Simulation summary

## MgRh$_{4}$Se$_{8}$ in F$\bar{4}$3m, #216
rMS-RPBEl results
mean density of states in a window of roughly ±0.4 eV centred on E$_{F}$: 0.609 states/eV per atom

## TaMn2Ge in P4/mmm, Ga substituting for Ge, 25% Ga
HISS results
remark: doubtful: the cells may be in different spin or electronic states, so their differences needn't come from the stated change
mean density of states in a window of roughly ±0.4 eV centred on E$_{F}$: 0.278 states/eV per atom
spin polarization near the Fermi level: 39.22 %
M$_{tot}$ per cell: 19.6 μ_B
maximum local spin moment: 3.326 μ_B

## PtBi$_{2}$ in P$\bar{3}$m1, #164, antimony replacing bismuth, 8.33% Sb doping
DFT-r2SCAN results
mean density of states in a window of roughly ±0.4 eV centred on E$_{F}$: 0.530 states/eV per atom

## Fe$_{2}$AlCd$_{11}$ in Cm, #8
WC results
mean density of states in a window of roughly ±0.4 eV centred on E$_{F}$: 0.575 states/eV per atom
spin polarization near the Fermi level: -47.57 %
maximum local spin moment: 2.483 μ_B

## In$_{3}$Ga$_{3}$N$_{3}$PAs$_{2}$ in P1, #1
MS-B86bl results
mean density of states in a window of roughly ±0.4 eV centred on E$_{F}$: 0.153 states/eV per atom

## Ba$_{2}$Rh$_{3}$IrSn$_{4}$ in P$\bar{4}$m2, #115
mBEEF results
mean density of states in a window of roughly ±0.4 eV centred on E$_{F}$: 0.604 states/eV per atom

## Y$_{3}$AlN in Pm$\bar{3}$m, #221, cobalt replacing aluminum, 1/7 substitution
DFT-r2SCAN results
mean density of states in a window of roughly ±0.4 eV centred on E$_{F}$: 0.398 states/eV per atom
spin polarization near the Fermi level: -3.18 %
M$_{tot}$ per cell: 1.581 μ_B
maximum local spin moment: 2.089 μ_B

## NiCuSn$_{4}$ in P4/mmm, #123, aluminum replacing tin, 1/16 substitution
SOGGA results
mean density of states in a window of roughly ±0.4 eV centred on E$_{F}$: 0.398 states/eV per atom

## D03 WTa$_{3}$
MS-PBEl results
mean density of states in a window of roughly ±0.4 eV centred on E$_{F}$: 1.027 states/eV per atom

## LaIr2CoAl4 in R-3m, Ru substituting for Ir, 1 in 8
DFT-HSE06 results
mean density of states in a window of roughly ±0.4 eV centred on E$_{F}$: 0.318 states/eV per atom

## RhPdCuAl in F-43m
AM05 results
mean density of states in a window of roughly ±0.4 eV centred on E$_{F}$: 0.364 states/eV per atom

## Ni$_{2}$B in Pnma, #62, neutral nickel vacancy (15-fold site), 24-atom simulation cell
DFT-r2SCAN results
mean density of states in a window of roughly ±0.4 eV centred on E$_{F}$: 0.532 states/eV per atom

## La$_{3}$NTeSe in P2$_{1}$/m, #11
r2SCAN+SOC results
mean density of states in a window of roughly ±0.4 eV centred on E$_{F}$: 0.456 states/eV per atom

## HfRu$_{3}$C in R$\bar{3}$m, #166
MS1 results
mean density of states in a window of roughly ±0.4 eV centred on E$_{F}$: 0.294 states/eV per atom

## La$_{4}$SbP$_{2}$Se in P2/m, #10, arsenic replacing phosphorus (site 1 of 2), 1/8 substitution
DFT-HSE06 results
mean density of states in a window of roughly ±0.4 eV centred on E$_{F}$: 0.257 states/eV per atom

## CoAuIn3 in P3m1, Pb substituting for In (9-fold site), 1 in 18
BLYP results
mean density of states in a window of roughly ±0.4 eV centred on E$_{F}$: 0.422 states/eV per atom

## Ru$_{6}$IrAg in P4/mmm, #123, neutral iridium-on-silver antisite defect, 32-atom simulation cell
DFT-HSE06 results
mean density of states in a window of roughly ±0.4 eV centred on E$_{F}$: 0.844 states/eV per atom

## Fe2AlB2 in Cmmm
rMS-RPBEl results
mean density of states in a window of roughly ±0.4 eV centred on E$_{F}$: 0.252 states/eV per atom
spin polarization near the Fermi level: 10.15 %
maximum local spin moment: 1.491 μ_B
expt.: ordered moment = 1.19 μB (powder, for Fe, 2 K, saturation magnetization per Fe atom)

## AlB2-type HfB2 in P6/mmm
AM05 results
mean density of states in a window of roughly ±0.4 eV centred on E$_{F}$: 0.095 states/eV per atom

## PtNi2Al3 in P4/mmm, Ga substituting for Al (14-fold site), 1 in 12
HISS results
mean density of states in a window of roughly ±0.4 eV centred on E$_{F}$: 0.281 states/eV per atom

## Ru$_{3}$IrCu$_{2}$Al$_{6}$ in P4/mmm, #123, neutral iridium vacancy, 48-atom simulation cell
SG4 results
mean density of states in a window of roughly ±0.4 eV centred on E$_{F}$: 0.486 states/eV per atom

## Pt$_{5}$Se$_{6}$Te$_{4}$ in P$\bar{3}$m1, #164
HSE06+D3(BJ) results
mean density of states in a window of roughly ±0.4 eV centred on E$_{F}$: 0.268 states/eV per atom

## TaW$_{3}$S$_{6}$Se$_{2}$ in P$\bar{6}$m2, #187
SG4 results
mean density of states in a window of roughly ±0.4 eV centred on E$_{F}$: 0.208 states/eV per atom

## SnGeIn$_{4}$Se$_{8}$ in R3m, #160
DFT-HSE06 results
mean density of states in a window of roughly ±0.4 eV centred on E$_{F}$: 0.178 states/eV per atom

## Y$_{4}$AlS$_{3}$ in Cmmm, #65, gallium replacing aluminum, 1/4 substitution
DFT (LDA) results
mean density of states in a window of roughly ±0.4 eV centred on E$_{F}$: 0.375 states/eV per atom

## CeYRh$_{2}$P$_{2}$ in Pc, #7
DFT-r2SCAN results
mean density of states in a window of roughly ±0.4 eV centred on E$_{F}$: 1.306 states/eV per atom
E$_{mix}$ (ref. YRhP and CeRhP, both I41md): 2.130 meV/atom

## WPdNi$_{4}$ in F$\bar{4}$3m, #216
DFT-HSE06 results
mean density of states in a window of roughly ±0.4 eV centred on E$_{F}$: 0.557 states/eV per atom

## delafossite PdCoO$_{2}$ in R$\bar{3}$m, #166
DFT-HSE06 results
mean density of states in a window of roughly ±0.4 eV centred on E$_{F}$: 0.079 states/eV per atom

## SrTaIr2Al in I-4m2, neutral Ir vacancy, 25-atom cell
DFT (LDA) results
mean density of states in a window of roughly ±0.4 eV centred on E$_{F}$: 0.728 states/eV per atom

## Y$_{6}$AlTe$_{2}$ in P$\bar{6}$2m, #189, neutral native tellurium interstitial, 27-atom simulation cell
DFT-HSE06 results
mean density of states in a window of roughly ±0.4 eV centred on E$_{F}$: 0.673 states/eV per atom

## Sr2Ir3AgGa4 in C222, Si substituting for Ga (site 3 of 3), 1 in 12
DFT-r2SCAN results
mean density of states in a window of roughly ±0.4 eV centred on E$_{F}$: 0.447 states/eV per atom

## Ir$_{3}$CoSi$_{2}$ in Pmc2$_{1}$, #26
DFT-PBEsol results
mean density of states in a window of roughly ±0.4 eV centred on E$_{F}$: 0.649 states/eV per atom
spin polarization near the Fermi level: -4.23 %
maximum local spin moment: 0.450 μ_B